DFT results

Compound; Symmetry; Case; Functional; Remark; Result; experiment
AlGaO3; No. 15; -; r²SCANh; -; theoretical smallest direct gap 4.864 eV; AlGaO3 (alloy, R-3c): band gap = 6.45 eV (film, XPS energy-loss onset)
Mg2Be4Se3Te3; No. 156; on the lattice of Cd2Be4Se3Te3; GW (G0W0@HSE06); -; theoretical smallest direct gap 2.707 eV; -
GeSi7; No. 115; -; MS2; -; theoretical smallest direct gap 1.119 eV; -
In6WO12; No. 148; +2.4% biaxial strain in the (10-10) plane, other dimensions held; hybrid DFT (HSE06); -; "theoretical smallest direct gap 3.412 eV; mean in-plane stress, positive in tension 8.646 GPa"; -
C7H6BrN3O4S2; No. 1; -; HSE06+D3(BJ); -; theoretical smallest direct gap 4.553 eV; -
Mg3Al2S6; R3; -; rSCAN; -; theoretical smallest direct gap 3.620 eV; -
Cd3HgS2Se2; No. 160; -; vdW-DF3-opt2; doubtful: the gap is so narrow that the bands may be crossed or inverted; theoretical smallest direct gap 0.032 eV; -
PbAg2C2O6; No. 147; on the lattice of CaAg2C2O6; DSH; -; theoretical smallest direct gap 5.377 eV; -
C2H4N2S2; P21/c; -; r²SCAN+D3(BJ); -; theoretical smallest direct gap 2.497 eV; -
GeCl2Br2; No. 15; at 6 GPa; HSE06+D3; -; theoretical smallest direct gap 4.465 eV; -
SnS; P21/m; +2% biaxial strain in the (001) plane; rev-vdW-DF2; -; theoretical smallest direct gap 0.905 eV; unstrained SnS (orthorhombic, Pnma): smallest direct gap = 1.3 eV (approximate)
Lu2Si2O7; C2/m; at 3 GPa; DFT-LDA; -; theoretical smallest direct gap 4.563 eV; Lu2Si2O7 (C2/m) at ambient pressure: optical gap = 7.15 eV (10 K, exciton peak in synchrotron VUV luminescence excitation)
Li2TiCl6; No. 162; -; rev-vdW-DF2; -; theoretical smallest direct gap 2.039 eV; -
NaLiBeGeSe4; I-4; +1% uniaxial strain along [001], other dimensions held; SCAN0; -; theoretical smallest direct gap 4.315 eV; -
MgZnSSe; No. 6; -; GW (G0W0@r²SCAN); -; theoretical smallest direct gap 3.649 eV; -
Ge4Zn2O4Br3Cl; No. 1; -; DFT-LDA; -; theoretical smallest direct gap 2.284 eV; -
Sr3PbO4; Pm-3m; on the lattice of Sr3CaO4; TM; -; theoretical smallest direct gap 1.368 eV; -
hafnium germanate; No. 115; -; DFT (r2SCAN); -; theoretical smallest direct gap 1.788 eV; -
CH3Cl3Sn; Pnma; -; DSH; -; theoretical smallest direct gap 7.172 eV; -
Na2HgBr4; No. 65; -; hybrid DFT (HSE06); -; theoretical smallest direct gap 2.994 eV; -
niobium pentoxide; No. 51; -; DFT (r2SCAN); -; theoretical smallest direct gap 2.492 eV; Nb2O5 (orthorhombic T-phase, Pbam): band gap = 3.42 eV (powder, UV-vis spectroscopy)
LaYSn2Sb2O12; No. 157; +2.25% biaxial strain in the (0001) plane, other dimensions held; hybrid DFT (HSE06); -; theoretical smallest direct gap 3.418 eV; -
perovskite bismuth indate; No. 33; +0.75% biaxial strain in the (100) plane; mBJ; -; theoretical smallest direct gap 4.110 eV; -
YInCO; No. 186; -; DFT-LDA; -; theoretical smallest direct gap 1.066 eV; -